DFT results

| crystal | symmetry | case | functional | remark | volume [Å³ per atom] | experiment |
|---|---|---|---|---|---|---|
| Ir2Ti | Fd-3m, no. 227 | - | OFR2 | - | 16 | - |
| TaLa3S7 | Cmcm, no. 63 | - | r²SCAN | - | 24 | - |
| Bi2Tl2Ca | P6_3/mmc, no. 194 | - | r²SCAN | - | 37 | - |
| Mn3SO8 | P2 | - | SevenNet-l3i5 (machine-learned potential) | not the ground state | 10 | - |
| Al6N5As | R3, no. 146 | -0.5% (0001) biaxial strain | PBEsol | - | 12 | - |
| Pb4SSeTe2 | Pmmm | - | HSE06 | - | 32 | - |
| lanthanum gadolinium oxide | P2/c, no. 13 | - | PBEsol | - | 15 | - |
| Ti3Nb2V2 | C2/m | - | r²SCAN | - | 16 | - |
| NaAs3O4I2 | Amm2, no. 38 | - | HSE06 | - | 18 | - |
| Al7Cu2Pt5 | Cmmm, no. 65 | - | PBEsol | - | 14 | - |
| BAl3P2As2 | Cmm2, no. 35 | - | vdW-DF-cx | - | 20 | - |
| SnZrS2Te2 | P-3m1, no. 164 | - | LDA | - | 25 | - |
| Sn3NbS7Se | R3m, no. 160 | - | PBEsol | - | 23 | - |
| C8H5BrN4 | P-1, no. 2 | at 3 GPa | r2SCAN+D3(BJ) | - | 10 | - |
| dimanganese nitride | Pbcn, no. 60 | NM calculation | PBEsol | - | 9 | - |
| NbNaS2 | P-6m2, no. 187 | -1% (0001) biaxial strain | r²SCAN | - | 18 | unstrained NbNaS2 (P63/mmc): volume 17.81 Å³/atom (diffraction) |
| Mg4HgS5 | I-4, no. 82 | under uniaxial strain of +1.5% in the [110] direction | CHGNet 0.3.0 (machine-learned potential) | - | 24 | - |
| GaIn2La3 | P-3m1, no. 164 | +0.8% (11-20) biaxial strain | MACE-MPA-0 (machine-learned potential) | - | 30 | - |
| RaSb2O6 | P-31m | - | r²SCAN | - | 16 | - |
| FeTa7 | Im-3m, no. 229 | - | EAM (force field) | - | 17 | - |
| CdHf3C2 | P6_3/mmc, no. 194 | - | r²SCAN | - | 16 | - |
| Zr3HfO8 | I-42m, no. 121 | - | PBEsol | - | 11 | - |
| BiNiAu5 | P4/mmm, no. 123 | - | r²SCAN | - | 19 | - |
| SnHf2S4Se2 | P3m1, no. 156 | - | SevenNet-l3i5+D3(BJ) (machine-learned potential) | - | 23 | - |